{"formula": "rhombohedral C4Cl3CoO4Si", "sg": "#146", "xc": "LDA", "theoretical minimum direct energy gap [eV]": 3.838}
{"formula": "tetragonal Sr3HfSnO7", "sg": "#107", "xc": "revTPSS", "remark": "doubtful: it includes the strain energy of another functional's geometry", "enthalpy of formation [eV per atom]": -2.87}
{"formula": "Sn3Ge6Si5", "sg": "R3m", "xc": "PET-MAD-S 1.6 (machine-learned potential)", "elastic stiffness coefficient c44 [GPa]": 31.62, "Poisson's ratio (Hill)": 0.267, "empirically estimated Vickers hardness [GPa]": 5.331, "v_L (polycrystal) [km s⁻¹]": 4.935, "speed of sound (shear waves, polycrystal) [km s⁻¹]": 2.784, "Debye temperature from elastic constants [K]": 318.4}
{"formula": "FeIr2Ge", "sg": "Fm-3m", "xc": "LDA", "electronic DOS in a window of about ±0.2 eV centered on the Fermi energy [states/eV per atom]": 1.396, "average electron speed at the Fermi level [10⁵ m/s]": 1.888, "spin polarization ratio near the Fermi energy [%]": -73.98, "largest local spin magnetic moment μ_spin [μ_B]": 2.644}
{"formula": "C14H14N4O4", "sg": "P-1", "case": "at 4 GPa", "xc": "TASK", "remark": "doubtful", "average electron effective mass [m0]": 2.14}
{"formula": "tetragonal KMn2S2", "sg": "#139", "xc": "MS-PBEl", "remark": "doubtful: it includes the strain energy of another functional's geometry", "enthalpy of formation [eV per atom]": -0.61}
{"formula": "Ba2LaRhO6", "sg": "C2/m", "xc": "BEEF-vdW", "theoretical energy gap [eV]": 0.00}
{"formula": "triclinic Pb5GeO8", "sg": "#2", "xc": "MVS", "strong optical absorption onset E_onset at 10 μm⁻¹ [eV]": 3.105, "reflectivity R(λ = 589 nm) [%]": 18.91, "index of refraction n for 589 nm light": 2.539, "k at 589 nm": 0.000, "index of refraction n for 193 nm light": 1.850, "k at 193 nm": 1.236}
{"formula": "monoclinic Lu2NbVO8", "sg": "#5", "case": "at a pressure of 4.5 GPa", "xc": "r2SCAN", "theoretical energy gap [eV]": 2.92}
{"formula": "W2Mo2Se3Te5", "sg": "P3m1", "case": "-3% biaxial strain in the (0001) plane", "xc": "optB88-vdW", "remark": "doubtful", "orientationally averaged effective hole mass (harmonic average) [m0]": 0.789}
{"formula": "tetragonal B2PN", "sg": "#122", "xc": "HSE06", "density [g/cc]": 3.264, "⟨d_NN⟩ [angstrom]": 1.704, "a [angstrom]": 4.098, "c [angstrom]": 8.070, "avg. NN distance at the N site (4 neighbors) [angstrom]": 1.631}
{"formula": "Rh2Al3", "sg": "P-3m1", "xc": "PBEsol", "theoretical energy gap [eV]": 0.00}
{"formula": "rhombohedral Mg3Sc2O6", "sg": "#160", "xc": "HSE06", "theoretical energy gap [eV]": 4.18}
{"formula": "tetragonal InGa6P7", "sg": "#119", "case": "(110)-plane biaxial strain: +2%, cell clamped out of plane", "xc": "PET-OMat-S (machine-learned potential)", "strain energy E_s [meV/atom]": 8.566, "direction-averaged in-plane stress σ_ip (positive for tension) [GPa]": 3.040}
{"formula": "cubic MnPd2Sb", "sg": "#225", "case": "in the unit cell of MnNi2Sb", "xc": "PBEsol", "electronic DOS in a window of about ±0.2 eV centered on the Fermi energy [states/eV per atom]": 0.430, "average electron speed at the Fermi level [10⁵ m/s]": 5.844, "spin polarization ratio near the Fermi energy [%]": -17.61, "largest local spin magnetic moment μ_spin [μ_B]": 3.479}
{"formula": "cubic Cs2PdF6", "sg": "#225", "xc": "HSE06", "theoretical energy gap [eV]": 4.37}
{"formula": "monoclinic ordered Y2S0.5Te2.5", "sg": "#12", "xc": "PBEsol", "enthalpy of formation [eV per atom]": -1.44}
{"formula": "tetragonal Hf2CoIn", "sg": "#123", "xc": "PBEsol", "theoretical energy gap [eV]": 0.00}
{"formula": "Zr3Rh", "sg": "Pm-3n", "xc": "PBEsol", "density [g/cc]": 8.115, "⟨d_NN⟩ [angstrom]": 2.760, "a [angstrom]": 5.361, "avg. NN distance at the Zr site (14 neighbors) [angstrom]": 3.115, "measured": "Zr3Rh (amorphous): density 7.5 g/cm³ (melt-spun metallic glass, nominal composition)"}
{"formula": "Cd4SSe3", "sg": "P3m1", "xc": "r2SCAN+rVV10", "Voigt–Reuss–Hill shear modulus [GPa]": 14.30, "Hill-averaged Young's modulus [GPa]": 39.51, "elastic stiffness coefficient c11 [GPa]": 75.28, "elastic stiffness coefficient c12 [GPa]": 48.21, "elastic stiffness coefficient c13 [GPa]": 41.61}
{"formula": "Ruddlesden-Popper Ba2ZrO4", "sg": "#139", "xc": "LDA", "enthalpy of formation [eV per atom]": -3.45}
{"formula": "orthorhombic copper indium ditelluride", "sg": "#31", "case": "(001) in-plane biaxial strain of +1.5%", "xc": "HSE06", "theoretical minimum direct energy gap [eV]": 0.429, "strain energy E_s [meV/atom]": 2.284, "direction-averaged in-plane stress σ_ip (positive for tension) [GPa]": 0.799, "measured": "unstrained CuInTe2 (I-42d): band gap 1.06 eV"}
{"formula": "orthorhombic Nb2SbO7F", "sg": "#65", "case": "(001) in-plane biaxial strain of -3%", "xc": "mBJ", "average electron effective mass [m0]": 0.86}
{"formula": "tetragonal ZnSn2O3", "sg": "#99", "xc": "rev-vdW-DF2", "average volume per atom [A^3/atom]": 17.5}